Simulation summary

IrBC in P6₃mc by PBE -> average DOS within approximately ±0.2 eV of the Fermi level 0.433 states/eV per atom
theta-Ni₂Si, 10 GPa by PBE -> average DOS within approximately ±0.2 eV of the Fermi level 0.536 states/eV per atom
fcc Ir by revTPSS -> average DOS within approximately ±0.2 eV of the Fermi level 0.913 states/eV per atom, arithmetic mean of the Voigt and Reuss shear moduli 250.0 GPa, aggregate Young's modulus Y (VRH) 618.4 GPa, elastic tensor component C11 654.3 GPa, elastic tensor component C12 260.3 GPa, elastic tensor component C44 293.1 GPa; vs expt.: shear modulus 210 GPa (fcc, 298 K, annealed), Young's modulus 520 GPa (291 K), C11 600 GPa (single crystal, 294 K), C12 242 GPa (single crystal, 300 K), C44 256 GPa (single crystal, 300 K)
PtPdGe in Pm, +1.6% equibiaxial strain in (010), other strain components zero by PBE -> average DOS within approximately ±0.2 eV of the Fermi level 0.250 states/eV per atom, strain energy per atom 8.414 meV per atom, average in-plane stress (σ_xx + σ_yy)/2 (tensile > 0) 5.395 GPa